crystal	symmetry	system	functional	volume [Å³ per atom]	measured
orthorhombic CuGaSSe	Pmm2, no. 25	-	DFT (r2SCAN)	20.1	-
trigonal MgZnSSe	P3m1, no. 156	(0001) plane strained biaxially by +1%	DFT (PBE)	23.7	-
alpha′-Ag3In	Pm-3m	-	PET-OMAD-S (machine-learned potential)	17.8	volume 17.79 Å³/atom (diffraction)
tetragonal AgNaO	P4/mmm, no. 123	-	DFT (PBEsol)	15.5	AgNaO (I-4m2): volume 17.37 Å³/atom (diffraction)
hexagonal HgS	P6$_{3}$mc, no. 186	under uniaxial strain of -1% in the [11$\bar{2}$0] direction	SevenNet-l3i5 (machine-learned potential)	27.0	unstrained HgS (F-43m): volume 25.05 Å³/atom (diffraction)
tetragonal Sn$_{2}$STe	P4/mmm, no. 123	at 1 GPa	DFT (PBE)	28.7	-
hexagonal TaMo$_{2}$C$_{3}$	P$\bar{6}$m2, no. 187	under uniaxial strain of -0.8% in the [0001] direction	PET-OMat-S (machine-learned potential)	10.7	-
MnSnO3	R3c	-3% biaxial strain in the (0001) plane	PET-OMat-S (machine-learned potential)	11.9	unstrained MnSnO3 (R-3): volume 12.02 Å³/atom (diffraction)
monoclinic In$_{2}$GaAlP$_{2}$As$_{2}$	Pm, no. 6	(010) plane strained biaxially by +2.4%	DFT (PBE)	25.8	-
monoclinic SnSi$_{11}$	Cm, no. 8	under uniaxial strain of -0.75% in the [001] direction	DFT (PBE)	21.4	-
tetragonal In$_{2}$AlNSb$_{2}$	I$\bar{4}$m2, no. 119	(001) plane strained biaxially by -3%	DFT (PBEsol)	25.1	-
monoclinic InTaN$_{2}$O	C2/m, no. 12	at 6 GPa	PET-OMat-S (machine-learned potential)	12.1	-
rhombohedral InGaO$_{3}$	R3c, no. 161	(11$\bar{2}$0) plane strained biaxially by -1.5%	PET-MAD-S 1.6+D3(BJ) (machine-learned potential)	10.7	unstrained InGaO3 (P63/mmc): volume 11.42 Å³/atom (diffraction)
tetragonal SnGeSe$_{2}$	P4/mmm, no. 123	-	DFT (LDA)	24.1	-
trigonal HfSnS$_{4}$	P3m1, no. 156	-	MACE-MPA-0+D3(BJ) (machine-learned potential)	21.9	-
cubic Ge$_{7}$C	P$\bar{4}$3m, no. 215	(001) plane strained biaxially by +1.5%	DFT (PBEsol)	20.2	-
Cr2Nb2C3Si	P3m1	+0.5% biaxial strain in the (0001) plane	PET-OMat-S (machine-learned potential)	11.3	-
triclinic Ag$_{3}$NiB$_{3}$O$_{7}$	P$\bar{1}$, no. 2	-	PBE+U	12.2	-
rhombohedral CaCo$_{2}$ZrO$_{6}$	R32, no. 155	at 3 GPa	DFT (PBEsol)	9.5	-
orthorhombic Ti$_{3}$VSi$_{8}$	C222, no. 21	-	DFT (LDA)	13.2	-
Sr2AuN	Cmcm	-	DFT (r2SCAN)	23.6	volume 23.61 Å³/atom (diffraction)
L12 NbCo$_{3}$	Pm$\bar{3}$m, no. 221	-	DFT (PBE)	12.0	-
trigonal W$_{2}$Mo	P$\bar{3}$m1, no. 164	(0001) plane strained biaxially by -1.5%	PET-MAD-S 1.6 (machine-learned potential)	15.6	-
cubic Sr$_{7}$CaTi$_{8}$O$_{24}$	Pm$\bar{3}$m, no. 221	(111) plane strained biaxially by +0.5%	DFT (PBE)	12.3	-